Simulation summary

LaYPdCu(110) surface (space group F4̄3m), slab thickness = 5.0 Å by HSEsol+SOC -> theoretical energy band gap 0.00 eV
Ti5Co3Al2 (space group P4/mmm), (110) surface, 6.1 Å film by BEEF-vdW -> theoretical energy band gap 0.00 eV
NpO₂F₂ (space group R3̄m) by HISS -> theoretical energy band gap 5.41 eV
Cd₂P₃I(010) surface (space group C2/c), slab thickness = 9.3 Å by HSEsol -> theoretical energy band gap 0.79 eV; vs experiment: bulk Cd2P3I (C2/c): band gap 1.74 eV (powder)
In₃Al₂P₄As(100) surface (space group C2), slab thickness = 18.2 Å by DFT-PBEsol -> theoretical energy band gap 0.67 eV
BaAgSbSe₃(001) surface (space group P2₁/m), slab thickness = 9.0 Å by HISS+SOC -> theoretical energy band gap 2.11 eV
AgZnVO₄, (100)-oriented film, film thickness ~8 Å by hybrid DFT (HSE06) -> theoretical energy band gap 3.58 eV
MnCoGa(100) surface (space group I4mm), slab thickness = 5.9 Å by hybrid DFT (HSE06) -> theoretical energy band gap 0.00 eV
TiRh5 (space group Cmmm) by DFT-PBEsol -> theoretical energy band gap 0.00 eV
Mg₆In₂N (space group Fm3̄m) by HSEsol -> theoretical energy band gap 0.00 eV
Ba3Sr4 (space group I4/mmm), (101) surface, 4.7 Å film by DFT-PBEsol -> theoretical energy band gap 0.00 eV
Ba2ScO4 (space group I4/mmm), (100) surface, 8.3 Å film by WC -> theoretical energy band gap 0.00 eV